Calculated properties

According to HSE, VPd7 (space group Fm-3m) has a mean atomic volume of 15.0 Å³/atom.

According to GGA-PBEsol, Ca2Y3TiO8 (space group Cm) has a mean atomic volume of 12.9 Å³/atom.

According to HSE, WNi8 (space group I4/mmm) (+2.4% uniaxial strain along [100]) has a mean atomic volume of 11.0 Å³/atom.

At the r²SCAN level, RuSn2 (space group I4/mcm) (-1.6% uniaxial strain along [100]) shows a mean atomic volume of 19.5 Å³/atom. Experimentally, unstrained RuSn2 (I4/mcm) has a volume of 19.37 Å³/atom (diffraction).

According to EAM (force field), TaCo4Au (space group F-43m) has a mean atomic volume of 13.1 Å³/atom.

At the GGA-PBEsol level, BaEuCu2Se2F2 (space group P4mm) (+2% biaxial strain in the (001) plane) shows a mean atomic volume of 18.5 Å³/atom.

At the GGA-PBEsol level, Pd3Cu2 (space group R-3m) shows a mean atomic volume of 13.4 Å³/atom.

At the vdW-DF2 level, LiMg3Hf4Co6 (space group Pm) shows a mean atomic volume of 16.8 Å³/atom.

At the HSE level, Mg2Zn5O7 (space group Imm2) (Imm2 order with 48% unlike pairs) shows a mean atomic volume of 12.0 Å³/atom.

At the r²SCAN level, Ag2Al2S3Te (space group C2) (+1.6% uniaxial strain along [001]) shows a mean atomic volume of 23.3 Å³/atom.

According to GGA-PBEsol, C40 VSi2 has a mean atomic volume of 12.5 Å³/atom. Experimentally, it has a volume of 12.82 Å³/atom (diffraction).

According to r²SCAN, AgHg2InSe2S2 (space group Cm) has a mean atomic volume of 27.0 Å³/atom.

At the r²SCAN level, Sc6ZrSnO2 (space group Cm) shows a mean atomic volume of 18.7 Å³/atom.

According to r²SCAN, Nb4SO7 (space group R3) has a mean atomic volume of 11.3 Å³/atom.

According to DFT-LDA, IrCuO4 (space group Cmmm) (remark: doubtful) has a mean atomic volume of 10.0 Å³/atom.

At the GGA-PBEsol level, Nb2AuAl (space group I4/mmm) shows a mean atomic volume of 16.4 Å³/atom.

According to HSE, In2Ga3P5 (space group Cm) (-2.4% uniaxial strain along [010]) has a mean atomic volume of 22.1 Å³/atom.

According to rev-vdW-DF2, Zr2Ti2C3N (space group R-3m) has a mean atomic volume of 11.4 Å³/atom.

At the HSEsol level, YHfZr6Cu4 (space group I4mm) shows a mean atomic volume of 19.4 Å³/atom.

At the GFN1-xTB (tight binding) level, CdPb4Se5 (space group I4/mmm) (+2% biaxial strain in the (110) plane) shows a mean atomic volume of 26.9 Å³/atom.

According to GGA-PBEsol, Ta3Ni (space group Pm-3n) has a mean atomic volume of 16.0 Å³/atom.

According to r²SCAN, Mg2ZnAl (space group Amm2) has a mean atomic volume of 18.6 Å³/atom.

At the PET-OMat-S (machine-learned potential) level, NbPd2CoSi4 (space group Pm) shows a mean atomic volume of 14.3 Å³/atom.

According to r²SCAN, TiRuAl5 (space group P4/mmm) (-3% biaxial strain in the (001) plane) has a mean atomic volume of 15.4 Å³/atom.